Simulation summary

* ZrTaC$_2$ (Fd$\bar{3}$m, cubic): r2SCAN energy of formation -0.90 eV/atom
* Sr$_2$BeTiO$_5$ (Imma, orthorhombic): r2SCAN volume 11.8 Å³/atom
* Fe2PtAl2 (I4/mmm): r2SCAN volume 13.1 Å³/atom
* Li7TaO6 (R3): DD-r2SCANH with spin-orbit coupling excess of the least direct gap over the band gap by DD-r2SCANH 0.22 eV
* CaBi7V8O32 (P1), gap: HSE06, wavelength: 589, thickness: 500: r2SCAN with independent particles and HSE06's gap, at long wavelengths long-wave refractive index by independent particles 2.43, long-wave birefringence by independent particles 0.069
* BaPdPt2 (P63/mmc), pH: 7: a Pourbaix diagram (r2SCAN, with tabulated energies of ions and oxides) driving force to decompose in water at pH 7 and 1.23 V 1.96 eV per atom, share of its atoms other than O and H that dissolve or leave as gas at pH 7 and 1.23 V 25 %, volume of the solids with oxygen that it turns into at pH 7 and 1.23 V, over its own 1.1
* LaBO$_3$ (lanthanum orthoborate) (C2/c, monoclinic), (3 1 $\bar{1}$)-oriented surface: r2SCAN surface energy 0.73 J/m2
* CoGa(BO$_3$)$_2$ (R$\bar{3}$, rhombohedral): HSE06 calculated band gap 4.27 eV
* K$_2$TiGeSi$_2$O$_9$ (P2$_1$/m, monoclinic): r2SCAN+U calculated band gap 3.82 eV
* Hf$_2$SbN (P6$_3$/mmc, hexagonal), (0001)-oriented surface: r2SCAN surface energy 1.03 J/m2
* Ruddlesden-Popper Sr2SnO4 (I4/mmm): r2SCAN shear modulus 72 GPa, Young's modulus 182 GPa
* KC$_3$ON$_4$H (C2/c, monoclinic): r2SCAN energy of formation -0.47 eV/atom
* Be2GaGe2N5 (C2221): r2SCAN bulk modulus 205 GPa
* IrGe$_2$ (P2/m, monoclinic), (1 0 2)-oriented surface: r2SCAN surface energy 1.15 J/m2
* Tl$_3$Hf$_2$Zr$_4$N$_4$ (P$\bar{6}$m2, hexagonal): r2SCAN volume 16.4 Å³/atom
* Sr$_{10}$O(AsO$_4$)$_6$ (P$\bar{6}$, hexagonal): HSE06 calculated band gap 3.62 eV